First-principles data

compound; symmetry; system; theory; remark; ω_max(Γ) [cm^-1]; observed
Sn3CuAu2; P6_3/mmc, #194; -; PET-MAD-S 1.6 (machine-learned potential); without LO-TO splitting; 205; -
GaAs (gallium monoarsenide); F-43m, #216; in the unit cell of GaP; SevenNet-l3i5 (machine-learned potential); without LO-TO splitting; 261; unstrained GaAs (F-43m): highest zone-centre phonon 267.5 cm⁻¹ (zone-centre TO phonon)